orthorhombic MoPtCo (Cmmm)
functional: DFT-HSE06
cell volume per atom: 13.4 Å^3/atom

tetragonal Ti3Ga2 (P4/mbm)
functional: DFT-r2SCAN
cell volume per atom: 16.3 Å^3/atom

monoclinic Hg2TlAlCl4 (Cm)
functional: DFT-r2SCAN
cell volume per atom: 32.5 Å^3/atom

cubic Sn6SiO8 (F-43m)
functional: DFT-HSE06
cell volume per atom: 18.6 Å^3/atom
measured: Sn6SiO8 (P63mc): volume 18.77 Å³/atom (diffraction)